Simulation summary

[vdW-DF-cx] Al8As3PSb4 in C2: calculated VBM–CBM gap = 1.20 eV
[optB86b-vdW] Co3GaMn5Nb3 in P3m1: calculated VBM–CBM gap = 0.00 eV
[HSE06 hybrid DFT] VSe in Cmcm: calculated VBM–CBM gap = 2.44 eV
[HSE06 hybrid DFT] Sn4Hg2S3Te3 in Pm, at 2 GPa: calculated VBM–CBM gap = 0.80 eV
[GGA-PBEsol] CoMnNi2Pd2 in P2/m, ε = +1.5% along [010], all other strain components zero: calculated VBM–CBM gap = 0.00 eV
[HSE06 hybrid DFT] NbRu2Ti2V2Zr in P-4m2: calculated VBM–CBM gap = 0.00 eV
[mBJ] orthorhombic zinc germanium dinitride in Pna21, ε_[100] = +0.75%, uniaxial: calculated VBM–CBM gap = 2.96 eV; vs observed: unstrained ZnGeN2 (orthorhombic, Pna21): band gap = 3.3 eV
[TPSS] CuFe in P4/mmm: calculated VBM–CBM gap = 0.00 eV
[HSEsol] NiPd5 in P-62m: calculated VBM–CBM gap = 0.00 eV
[HSE06+D3] zirconium trisulphide in P21/m: calculated VBM–CBM gap = 1.98 eV; vs observed: optical gap = 2.17 eV (monoclinic, single crystal, optical transmission)
[r2SCAN meta-GGA] bismuth oxysulphide in Pnnm: calculated VBM–CBM gap = 1.21 eV
[r2SCAN+rVV10] CaGeSe4SnSr in P-1 (remark: doubtful: the cells may differ in a second way, such as a distortion that only some of them made, so their differences needn't come from the stated change): calculated VBM–CBM gap = 0.93 eV
[HSE06 hybrid DFT] 1T-tungsten(IV) sulfide: calculated VBM–CBM gap = 0.00 eV; vs observed: WS2 (phase not stated): band gap = 1.35 eV (298 K, bulk)
[HLE17] sillimanite (Al2O5Si) in Pnma: calculated VBM–CBM gap = 6.24 eV; vs observed: band gap = 9.1 eV (single crystal, XPS valence edge plus core-level electron energy loss onset)
[r2SCAN meta-GGA] Cl6TlW in F-43m: calculated VBM–CBM gap = 0.00 eV
[HSE06 hybrid DFT] Al4Ga2N3P3 in Cm, +2% biaxial strain parallel to (100): calculated VBM–CBM gap = 1.15 eV